{"formula": "B1 N1", "sg": "P-6m2", "case": "isolated sheet, 4 layers", "xc": "PBE0@PBE", "theoretical smallest direct gap [eV]": 6.568, "observed": "B1 N1 (hexagonal layered, P63/mmc): smallest direct gap = 6.36 eV (film, 300 K, photocurrent excitation spectroscopy)"}
{"formula": "(11-20) Li1 Pd1 surface", "sg": "P-6m2", "case": "8.2 Å film", "xc": "DFT (PBEsol)", "remark": "doubtful", "density of states within about 0.2 eV of the Fermi level [states/eV per atom]": 0.450}
{"formula": "delafossite CuAlO2", "sg": "R-3m", "case": "Au dopant on an Al site, 1 in 7", "xc": "mBJ", "net spin moment of the cell [μB]": 2, "largest spin moment on one atom [μB]": 0.773}
{"formula": "(1 1 0) zinc-blende SnC surface", "case": "5.4 Å film, hydrogen-capped", "xc": "DFT (PBE)", "electron affinity [eV]": 2.3}
{"formula": "Ga2InAsSb2", "sg": "I-4m2", "case": "(100) surface, 8.3 Å film", "xc": "PBE+D3", "remark": "doubtful: it includes the strain energy of another functional's geometry", "surface energy [J/m²]": 0.6}
{"formula": "Ga1 Li1 Se2", "sg": "I-42d", "xc": "HSE06@PBE", "theoretical smallest direct gap [eV]": 3.066, "observed": "band gap = 3.4 eV (powder, optical band gap)"}
{"formula": "(0 1 0) Nb1 Si8 Ta1 W2 surface", "sg": "Cmm2", "case": "12.0 Å film", "xc": "DFT (PBE)", "theoretical band gap [eV]": 0.0}
{"formula": "tetragonal ZrOS", "sg": "P4/nmm", "case": "(100) surface, 9.0 Å film", "xc": "DFT (PBEsol)", "ionization potential [eV]": 5.9}
{"formula": "berndtite (SnS2)", "sg": "P-3m1", "case": "isolated sheet, 2 layers", "xc": "PBEsol+D3(BJ)", "electron affinity [eV]": 5.3, "observed": "SnS2 (P-3m1): electron affinity = 4.16 eV (single crystal, 300 K, slight surface contamination, possible band bending, XPS and IPES)"}
{"formula": "chalcopyrite MgSiAs2", "sg": "I-42d", "case": "neutral As vacancy, 32-atom cell", "xc": "SCAN", "net spin moment of the cell [μB]": 1, "largest spin moment on one atom [μB]": 0.112}
{"formula": "galena (PbS)", "sg": "Fm-3m", "case": "(001) surface, 12.0 Å film", "xc": "r2SCAN meta-GGA", "theoretical band gap [eV]": 1.7, "observed": "bulk PbS (Fm-3m): band gap = 0.41 eV (direct)"}
{"formula": "(1 1 1) Ca1 Sr3 surface", "sg": "Pm-3m", "case": "3.4 Å film", "xc": "PW91", "work function [eV]": 0.7}
{"formula": "(11-20) Cl1 I1 K2 surface", "sg": "R-3m", "case": "6.8 Å film", "xc": "DFT-LDA", "theoretical smallest direct gap [eV]": 3.499}
{"formula": "Cu2CdSiSe4", "sg": "I-4", "case": "neutral Cd vacancy, 32-atom cell", "xc": "DFT (PBEsol)", "mean outward shift of the defect site's first shell of neighbours [Å]": -0.246, "largest shift of a host atom [Å]": 0.247}
{"formula": "(1 0 0) As5 Ga1 In4 surface", "sg": "Imm2", "case": "4.3 Å film", "xc": "DFT (PBEsol)", "remark": "doubtful: it includes the strain energy of another functional's geometry", "surface energy [J/m²]": 0.5}
{"formula": "Ge1 O6 Si2", "sg": "C222", "xc": "r2SCAN meta-GGA", "theoretical band gap [eV]": 5.3}
{"formula": "(0001) Co2 Ru1 surface", "sg": "P-3m1", "case": "18.3 Å film", "xc": "DFT (PBEsol)", "remark": "not the ground state", "surface energy [J/m²]": 2.7}
{"formula": "thorite (ThSiO4)", "case": "(1 1 0) face, 7.6 Å film", "xc": "HSEsol", "theoretical smallest direct gap [eV]": 5.624}
{"formula": "MoSSe", "sg": "Cm", "case": "sheet, 1 layer", "xc": "r2SCAN+rVV10", "ionization potential [eV]": 5.8}
{"formula": "As4 In7 Sb3", "sg": "P1", "case": "Sn dopant on an In site (site 2 of 4), 1 in 14", "xc": "PET-MAD-S 1.6 (machine-learned potential)", "substitution energy [eV]": 0.5}
{"formula": "Ga1 In3 Se4", "sg": "Pm", "case": "isolated sheet, 2 layers", "xc": "optB88-vdW", "remark": "doubtful", "ionization potential [eV]": 5.9}
{"formula": "chalcopyrite MgSiN2", "sg": "I-42d", "xc": "DFT (PBEsol)", "remark": "doubtful: it includes the strain energy of another functional's geometry", "formation energy [eV per atom]": -1.2}
{"formula": "Cl5 I1 K2 Re1", "sg": "I4mm", "xc": "AM05", "remark": "doubtful", "mean electron effective mass [electron masses]": 1.55}
{"formula": "Mo1 S3 Se2 Te1 W2", "case": "isolated sheet", "xc": "WC", "remark": "doubtful: it includes the strain energy of another functional's geometry", "formation energy [eV per atom]": -0.7}
{"formula": "Mo2CSi", "sg": "P-6m2", "xc": "DFT (PBEsol)", "lattice constant a [Å]": 2.953, "lattice constant c [Å]": 6.509, "density [g/cm³]": 7.839, "mean distance to the nearest neighbour [Å]": 2.280, "mean distance from Mo to its 3 nearest neighbours [Å]": 2.196}
{"formula": "Si3GeSn2", "sg": "Cm", "case": "(010) surface, 8.2 Å film, hydrogen-capped", "xc": "r2SCAN meta-GGA", "remark": "doubtful: it includes the strain energy of another functional's geometry", "surface energy relative to the bulk and H2 molecules [J/m²]": 0.163}
{"formula": "(0001) ilmenite LiNbO3 surface", "case": "18.5 Å film", "xc": "DFT (PBEsol)", "ionization potential [eV]": 6.6}
{"formula": "F3 Lu1", "sg": "P-3m1", "xc": "DFT (PBE)", "volume [Å³ per atom]": 14}
{"formula": "Ni2 Pt3 Zn1", "sg": "C2/m", "xc": "DFT (PBE)", "density [g/cm³]": 15.41, "mean distance to the nearest neighbour [Å]": 2.630, "lattice constant a [Å]": 8.223, "lattice constant b [Å]": 3.895, "lattice constant c [Å]": 5.334, "β of the conventional cell [°]": 104.4}
{"formula": "S1 Sc1", "sg": "R-3m", "case": "Ti dopant on a Sc site, under +3% of biaxial strain in the (111) plane, 12.5% Ti", "xc": "DFT (PBE)", "lattice constant a [Å]": 3.803, "lattice constant c [Å]": 8.687, "mean distance from the doped site to its 6 nearest neighbours [Å]": 2.619, "change in volume per atom [%]": -0.738}
{"formula": "(0001) C40 VSi2 surface", "case": "8.4 Å film", "xc": "DFT (PBEsol)", "mean distance to the nearest neighbour [Å]": 2.465, "distance between the film's outermost nuclei [Å]": 6.426, "shortest distance between two atoms [Å]": 2.422}
{"formula": "As1 Nb1 P1 Ta1", "sg": "Imm2", "case": "Si dopant on an As site, 1 in 9", "xc": "PET-MAD-S 1.6 (machine-learned potential)", "substitution energy [eV]": 0.6}